Computed values

PBEsol gives monoclinic TaNbO5 (Cm) a calculated band gap of 2.83 eV.

r²SCAN+rVV10 gives a W atom occupying a Bi lattice site (WBi) (3-fold site) in laitakarite (Bi4Se3) (R-3m) (1 in every 16 substituted) a lattice constant a of 4.317 Å, a lattice constant c of 38.62 Å, a mean distance from the doped site to its 3 nearest neighbours of 2.755 Å and a change in volume per atom of -2.977 %.

PBEsol predicts that an As atom occupying a Sn lattice site (AsSn) (site 2 of 3) in orthorhombic Ca2RhIr3Sn4 (C222) (1 in every 12 substituted) has a substitution energy of -0.06 eV.

r²SCAN+SOC predicts that a (001) slab of tetragonal LaVO4 (lanthanum vanadate) (I41/a) (film thickness 5.9 Å) has a calculated band gap of 3.81 eV. In experiments on LaVO4 (P21/c), the optical gap is 3.4 eV (roughly, from a Tauc plot that assumes an indirect gap, at room temperature, by diffuse reflectance, on a polycrystal).